Simulation summary

MS2 run on Cu2ScLuO2Te2 (space group P4mm) (remark: doubtful: it includes the strain energy of another functional's geometry) finished: formation energy per atom = -1.80 eV per atom
SevenNet-l3i5 (machine-learned potential) run on TiHf3P4 (space group P3m1) finished: lowest zone-center optical phonon frequency (negative if imaginary) = 70.77 1/cm
PBEsol run on Cu2SrP4 (space group I4/mmm) finished: calculated VBM–CBM gap = 0.00 eV
LDA run on BaAl2Sn2 (space group I4/mmm) finished: formation energy per atom = -0.34 eV per atom
HSE06+D3 run on Y2SSe2 (space group R-3m) finished: volume = 27.5 Å^3/atom
LDA run on CaMg3 (space group Pm-3m), constrained to the Mg3Y lattice finished: electronic density of states near the Fermi level (within about 0.2 eV) = 0.633 states/eV per atom
DD-RSH-CAM run on YLaRbKTe4 (space group P2/m), under biaxial strain of -1.6% in the (001) plane finished: calculated lowest direct band-gap energy E_dir = 2.363 eV
HSE06 run on Mg2SSe (space group I41/amd), at a pressure of 2 GPa finished: volume = 18.5 Å^3/atom
mBEEF run on Li2PbF6 (space group P-31m) (remark: doubtful) finished: orientationally averaged effective hole mass (harmonic average) = 5.786 m₀
LDA run on Cr2SrC2 (space group I4/mmm) finished: volume = 13.4 Å^3/atom
LDA run on BeLiAs (space group P4/nmm), (100) in-plane biaxial strain of +3%, no out-of-plane cell relaxation finished: calculated VBM–CBM gap = 0.78 eV
r2SCAN run on CuAcOTe (space group P4/nmm), under biaxial strain of +1% in the (001) plane (remark: without LO-TO splitting) finished: ω_max(Γ) = 395 1/cm
PBEsol run on MoAs (space group P63/mmc) (remark: without LO-TO splitting) finished: ω_max(Γ) = 314 1/cm
r2SCAN run on Mo3TiC2Sn2 (space group P3m1) finished: formation energy per atom = -0.23 eV per atom
HSE06 run on InAu2 (space group I4/mmm) (remark: doubtful: it includes the strain energy of another functional's geometry) finished: formation energy per atom = -0.16 eV per atom
r2SCAN run on MgO2 (space group Pa-3) finished: calculated VBM–CBM gap = 4.58 eV; vs measured: MgO2 (Pa-3): optical gap = 4.41 eV (nanostructure, UV-Vis absorption)